Calculated properties

* O4 Pb1 Sr3 [Pm-3m, No. 221]: r²SCAN m_e* 0.35 m_0
* ordered Hg0.8Zn0.2Se0.2Te0.8 [R3m, No. 160], +0.5% uniaxial strain parallel to [0001]: PET-OMat-S (machine-learned potential) atomic volume 34.3 Å^3/atom
* La2O3 [Pnma]: PBEsol calculated direct gap E_g,dir 2.645 eV [experimental value: La2O3 (C-form, Ia-3): optical gap = 5.6 eV (film, onset of strong absorption, UV absorption edge)]
* rhombohedral CrCl3 [R-3]: r2SCAN+rVV10 atomic volume 21.9 Å^3/atom [experimental value: CrCl3 (P3212): volume = 22.60 Å³/atom (diffraction)]
* 1T-MoS2 [P-3m1], at 2 GPa: r2SCAN+rVV10+SOC DOS within ~0.2 eV of E_F 0.412 states/eV per atom
* ZrNbCrC [P-6m2]: PBEsol DOS within ~0.2 eV of E_F 1.054 states/eV per atom, spin polarisation near the Fermi level -5.28 %, maximum local spin moment 0.554 μ_B
* Cs3RbSe2 [P-4m2]: B3PW91 atomic volume 49.6 Å^3/atom
* Ir8 Mn1 [I4/mmm, No. 139]: PBEsol atomic volume 13.8 Å^3/atom
* ordered CdS0.25Se0.5Te0.25 [R3m, No. 160]: AK13 m_e* 0.21 m_0
* calcium squarate (CaC4O4) [I4_1/amd, No. 141]: LAK m_e* 2.01 m_0
* Bi1 Ca4 Cl1 S2 [I4/mmm, No. 139]: PBEsol formation energy per atom -1.75 eV/atom
* PbCd2SeTe2 [P3m1]: PBEsol m_e* 0.18 m_0